r²SCAN run on NbMo3 (P4/mmm, No. 123) (remark: without LO-TO splitting) finished: highest Γ-point phonon frequency = 270 cm^-1
GGA-PBEsol run on MgZn2Se3 (I-4m2) (remark: without LO-TO splitting) finished: highest Γ-point phonon frequency = 321 cm^-1
GGA-PBE run on α-elemental tin (Fd-3m, No. 227), +2% strain along [111], no Poisson relaxation (remark: without LO-TO splitting) finished: highest Γ-point phonon frequency = 179 cm^-1 [experiment: Sn (alpha (diamond cubic), Fd-3m): highest zone-centre phonon 196.7 cm⁻¹ (film, 300 K, Raman mapping)]
GGA-PBE run on fluorite-type PtGa2 (Fm-3m, No. 225), shear strain of +1.12% between the [110] and [001] directions (remark: without LO-TO splitting) finished: highest Γ-point phonon frequency = 161 cm^-1
GGA-PBEsol run on GaAuPdSn (P3m1) (remark: without LO-TO splitting) finished: highest Γ-point phonon frequency = 179 cm^-1
vdW-DF2 run on TlYSe2 (I4/mcm, No. 140) (remark: without LO-TO splitting) finished: highest Γ-point phonon frequency = 222 cm^-1
GGA-PBEsol run on Ga2AlSb3 (I-4m2, No. 119) (remark: without LO-TO splitting) finished: highest Γ-point phonon frequency = 327 cm^-1
PET-OMat-S (machine-learned potential) run on Ti (P6/mmm) (remark: without LO-TO splitting) finished: highest Γ-point phonon frequency = 211 cm^-1
GGA-PBEsol run on GaInBP3 (P3m1, No. 156) (remark: without LO-TO splitting) finished: highest Γ-point phonon frequency = 721 cm^-1
PET-OMAD-S (machine-learned potential) run on Nb2VCN2 (I4mm, No. 107) (remark: without LO-TO splitting) finished: highest Γ-point phonon frequency = 658 cm^-1
GGA-PBEsol run on rock-salt barium sulphide (remark: without LO-TO splitting) finished: highest Γ-point phonon frequency = 147 cm^-1 [experiment: highest zone-centre phonon 150 cm⁻¹ (infrared reflection TO mode)]
PET-OMAD-S (machine-learned potential) run on α-copper(I) gallium oxide, at p = 10 GPa (remark: without LO-TO splitting) finished: highest Γ-point phonon frequency = 747 cm^-1 [experiment: CuGaO2 (rhombohedral delafossite, R-3m) at ambient pressure: highest zone-centre phonon 729 cm⁻¹ (Raman spectroscopy)]
GGA-PBEsol run on In2AlP3 (I-4m2, No. 119) (remark: without LO-TO splitting) finished: highest Γ-point phonon frequency = 406 cm^-1
GGA-PBEsol run on LiAlSi (F-43m, No. 216), at p = 7.5 GPa (remark: without LO-TO splitting) finished: highest Γ-point phonon frequency = 425 cm^-1
GGA-PBEsol run on BaSn (Cmcm) (remark: without LO-TO splitting) finished: highest Γ-point phonon frequency = 145 cm^-1
GGA-PBEsol run on rock-salt LaTe (Fm-3m) (remark: without LO-TO splitting) finished: highest Γ-point phonon frequency = 156 cm^-1
GGA-PBEsol run on layered LiRhO2 (remark: without LO-TO splitting) finished: highest Γ-point phonon frequency = 507 cm^-1
GGA-PBEsol run on NiCu2Al (P2/m, No. 10) (remark: without LO-TO splitting) finished: highest Γ-point phonon frequency = 334 cm^-1
SevenNet-0 (machine-learned potential) run on NbSiC (P4/nmm, No. 129) (remark: without LO-TO splitting) finished: highest Γ-point phonon frequency = 699 cm^-1
GGA-PBEsol run on LaPb3 (Pm-3m, No. 221), at p = 2 GPa (remark: without LO-TO splitting) finished: highest Γ-point phonon frequency = 127 cm^-1
GGA-PBEsol run on TiAgAl2 (P-6m2, No. 187) (remark: without LO-TO splitting) finished: highest Γ-point phonon frequency = 330 cm^-1
GGA-PBEsol run on Cs2HgO2 (I4/mmm, No. 139) (remark: without LO-TO splitting) finished: highest Γ-point phonon frequency = 610 cm^-1
GGA-PBEsol run on lutetium disilicate (C2/m, No. 12) (remark: without LO-TO splitting) finished: highest Γ-point phonon frequency = 1088 cm^-1
GGA-PBEsol run on Si2N (P42/mnm, No. 136) (remark: without LO-TO splitting) finished: highest Γ-point phonon frequency = 1193 cm^-1